Calculated properties

SiBr2 (P-1) was studied in r²SCAN+D4, where its calculated minimum direct energy gap equals 2.01 eV.
layered polysilane (SiH) was studied in HSE, where its calculated band gap E_g equals 2.81 eV.
KNaWO4 (I-4) was studied in HSE, where its calculated band gap E_g equals 6.37 eV.
Within r²SCAN, CeCoGa (Pnma) is found to have a maximum atomic magnetic moment μ_max of 1.07 Bohr magnetons and a spin polarization ratio at the Fermi energy (absolute value) of 22 %.
Within r²SCAN+U, K2CrSbF6 (R-3m) is found to have a formation energy of -2.53 eV per atom.
Within r²SCAN, CuFe3S5 (P21) (transition: Néel) is found to have a magnetic energy difference E_disordered − E_ordered of 181 meV per spin, a local magnetic moment ratio m_disordered/m_ordered of 102 % and a P(spin-disordered) − P(spin-ordered) of 1.3 GPa.
BeB2C2 (I-42d) was studied in GGA-PBE, where its formation energy equals 0.03 eV per atom.
GeTc2O6 (P42/mnm) was studied in r²SCAN, where its formation energy equals -1.71 eV per atom.
RbSbCl6 (F-43m) was studied in GGA-PBE, where its D_calc equals 2.42 g/cm3, its energy relative to competing phases equals -64 meV per atom and its E_coh equals 2.61 eV per atom.
Within HSE, AlWO4 (P-1) is found to have a formation energy of -2.46 eV per atom.
Within r²SCAN+rVV10, SrAgBi2 (I4/mmm) is found to have a formation energy of -0.49 eV per atom.
Ni9As (P-1) was studied in GGA-PBE, where its bulk modulus B equals 189 GPa.
ZrFe4Co6Au (P4/mmm) was studied in GGA-PBE, where its average volume per atom equals 12.6 Å³ per atom.
Within r²SCAN+rVV10, AuInO2 (P63/mmc) is found to have an average volume per atom of 14.6 Å³ per atom.
NbSe2I2 (C2/m) was studied in r²SCAN+D4, where its D_calc equals 5.43 g/cm3 and its energy relative to competing phases equals -25 meV per atom.
Y2SeS2 (Immm) was studied in r²SCAN, where its net magnetic moment μ equals 0.00 μB/atom.
K4MnO3I2 (C2/m) (transition: Néel) was studied in r²SCAN linear response, mean field, where its mean-field Néel temperature T_N from linear-response theory equals 609 K.
RbRhSnBr6 (R3) was studied in vdW-DF-cx, where its D_calc equals 4.93 g/cm3.
Within GGA-PBE, Cs2NaCrF6 (R-3m) is found to have a maximum atomic magnetic moment μ_max of 2.39 Bohr magnetons, a saturation magnetization of 0.19 T and a ferromagnetic stabilization energy relative to the lowest competing magnetic order of 0.0 meV per magnetic atom.
Within G0W0@r²SCAN, cubic Na3PSe4 (I-43m) (start: r²SCAN) is found to have a minimum direct G0W0 band gap (r2SCAN starting point) of 2.97 eV and a lowest direct bandgap relative to the fundamental bandgap (one-shot GW from r2SCAN) of 0.00 eV.
LiGe4P3 (Amm2) was studied in r²SCAN, where its formation energy equals -0.15 eV per atom.
Within HSE, TaO2 (P21/c) is found to have a calculated minimum direct energy gap of 1.37 eV. In the lab, TaO2 (P42/mnm) shows a band gap of 0.3 eV (film, spectroscopic ellipsometry).
KRhIrSb2 (P4/nmm) was studied in r²SCAN, where its D_calc equals 7.58 g/cm3, its energy relative to competing phases equals 2 meV per atom, its E_coh equals 4.16 eV per atom and its density of states at the Fermi level equals 0.32 per eV per atom.
matlockite-type PbBrF was studied in an optimally tuned hybrid (PBE-based), where its tuned percentage of short-range HF exchange equals 35.5 % and its spread of the WF selected for tuning equals 2.72 Å².